Compound, Space group, System, Functional, Remark, Result, experimental value
(100) AlZn surface, P4/nmm, 12.7-Å-thick slab, PBEsol, -, electronic DOS in a window of about ±0.2 eV centered on the Fermi energy 0.339 states/eV per atom, -
MgGa2, P63/mmc, -, r2SCAN, -, a-axis lattice constant 4.291 Å; lattice parameter c 6.907 Å; mass density 4.939 g/cm³; mean NN distance 2.663 Å; minimum interatomic distance 2.580 Å, "a = 4.343, c = 6.982 Å (diffraction)"
(110) Fe2Sc3Mg surface, P4/mmm, 4.4-Å-thick slab, r2SCAN, -, electronic DOS in a window of about ±0.2 eV centered on the Fermi energy 1.219 states/eV per atom, -
Cd7PbS8, Amm2, "As_S (site 3 of 4), x_As = 3.12%", DD-RSH-CAM, -, calculated widest band gap in the vicinity of the Fermi level 1.104 eV; calculated energy of the lowest unoccupied state relative to the highest occupied state 1.104 eV; total spin magnetic moment of the cell 1 μ_B; largest atomic spin magnetic moment 0.208 μ_B, -
BeMg3Ge4P8, C2, -, r2SCAN, -, average volume per atom 20.9 Å3/atom, -
Zr3Co2Ga4, P-6, "neutral Co-on-Ga antisite (9-fold site), 27-atom cell", HSEsol, -, electronic DOS in a window of about ±0.4 eV centered on the Fermi energy 0.502 states/eV per atom, -
RbNiInCl6, P312, "(11-20) surface, 9.5 Å film", HSE06, -, net spin moment 0.22 μB/atom, -
(11-20) CoY2MgO6 surface, R-3, 10.8-Å-thick slab, HSE06, -, EA 4.69 eV, -
Mg5Sr2Si3, P4mm, -, TM, -, electronic DOS in a window of about ±0.4 eV centered on the Fermi energy 0.296 states/eV per atom, -
ScSbSe2Te, P1, "V_Sc^{0} (next to 3 Se and 3 Te), 40 atoms per supercell", r2SCAN+D3(BJ), -, calculated widest band gap in the vicinity of the Fermi level 0.387 eV; calculated energy of the lowest unoccupied state relative to the highest occupied state 0.000 eV, -
Sc8CN3S3, R-3m, "N_i^{0}, 30-atom host supercell, chemical potentials taken from the elemental phases", MACE-MPA-0 (machine-learned potential), -, defect formation enthalpy ΔHf -2.97 eV, -
MgZr3O, Pm-3m, "B substituting for O, 1 in 8", r2SCAN, -, substitution energy 4.07 eV, -
(110) Ga2YLa surface, P4/mmm, 20.5-Å-thick slab, optPBE-vdW, -, work function 3.43 eV, -
(010) SnCu2S3 surface, Fdd2, 17.1-Å-thick slab, r2SCAN+SOC, -, ionization potential 5.02 eV, "SnCu2S3 (Cc): ionisation energy 5.18 eV (powder, photoemission yield spectroscopy)"
(100) PdMgSrSi2 surface, I-4m2, 4.2-Å-thick slab, LDA, doubtful, electronic DOS in a window of about ±0.2 eV centered on the Fermi energy 0.522 states/eV per atom, -
(100) Sr3GeO surface, Pnma, 7.1-Å-thick slab, HSE06, -, ionization potential 2.12 eV, -